Simulation summary

When K2Pd3Se4(110) surface [Fmmm] (thickness t = 5.5 Å) is calculated with HISS, the ionization potential (IP) is 4.03 eV.

When ordered Cd0.8Zn0.2O(11-20) surface [R3m] (thickness t = 5.2 Å) is calculated with HISS, the theoretical direct gap E_g,dir is 2.758 eV. In experiments on Cd0.8Zn0.2O (alloy, Fm-3m), the optical gap is 2.52 eV (film, Optical gap).

When Pt2NiIn4(10-11) surface [R-3m] (thickness t = 10.9 Å) is calculated with DFT-r2SCAN, the electron work function is 4.11 eV.

When a film with its surfaces parallel to the (10-10) planes of CoPt (around 9 angstroms thick, outermost platinum swapped out for nickel) is calculated with DFT-PBEsol, the electron work function is 5.20 eV.